Simulation summary

We ran HSEsol on ordered ZrI1.25Br0.75 (Pm, no. 6) and found that its mean atomic volume is 30.3 A^3/atom.
We ran r2SCAN on BaZnAs2 (Imm2) and found that its mean atomic volume is 25.3 A^3/atom.
When ScNiP (Pnma, no. 62) is calculated with r2SCAN, the mean atomic volume is 13.8 A^3/atom.
We ran r²SCAN+U on CaCo2O4 (P-6) and found that its mean atomic volume is 9.4 A^3/atom.
When HoIn3 (Pm-3m, no. 221) is calculated with r2SCAN, the mean atomic volume is 24.1 A^3/atom. Measurements on it find a volume of 23.86 Å³/atom (diffraction).
We ran r²SCAN+U on CuCrO4 (C2/c, no. 15) and found that its mean atomic volume is 14.5 A^3/atom.
When YCo (R-3m) is calculated with r2SCAN, the mean atomic volume is 22.9 A^3/atom.
When Ti3O (Fddd, no. 70) is calculated with PBEsol, the mean atomic volume is 13.2 A^3/atom. Experimentally, Ti3O (P-31c) has a volume of 13.72 Å³/atom (diffraction).